Computed values

PBEsol+SOC predicts that hexagonal Gd2O3 [P-3m1] (-2.4% biaxial strain parallel to (10-10)) has a maximum spin magnetic moment on a single atom of 6.735 μ_B and a magnitude of the largest atomic orbital magnetic moment of 0.016 μ_B.
r2SCAN meta-GGA predicts that Ra2LaOsO6 [Fm-3m] (remark: not the ground state) has a maximum spin magnetic moment on a single atom of 1.622 μ_B.
HISS predicts that ZrNb2ReS8 [P3m1] (+0.8% biaxial strain parallel to (0001)) has a maximum spin magnetic moment on a single atom of 0.677 μ_B.
DFT-LDA predicts that RbCrS2 [R3m] (+1% biaxial strain parallel to (10-10)) has a maximum spin magnetic moment on a single atom of 2.848 μ_B, an E(ε) − E(0) of 1.663 meV/atom and an average in-plane stress (σ_xx + σ_yy)/2 (tensile > 0) of 1.295 GPa.
r2SCAN+rVV10 gives CdNiC2O6 [R-3] (+2% biaxial strain in the (0001) plane, other dimensions held) a maximum spin magnetic moment on a single atom of 1.723 μ_B, an E(ε) − E(0) of 8.716 meV/atom and an average in-plane stress (σ_xx + σ_yy)/2 (tensile > 0) of 6.654 GPa.
HSE06 hybrid DFT gives Ba3Ti2Te6 [I4/mmm] a maximum spin magnetic moment on a single atom of 0.927 μ_B.
PBEsol+SOC predicts that LaFeO3 [Imma] has a maximum spin magnetic moment on a single atom of 2.558 μ_B and a magnitude of the largest atomic orbital magnetic moment of 0.059 μ_B. When LaFeO3 (orthorhombic perovskite, Pnma) is measured, the ordered moment is 4.6 μB (for Fe).
r2SCAN meta-GGA gives Ni3As2O8 [P-1] a maximum spin magnetic moment on a single atom of 1.690 μ_B.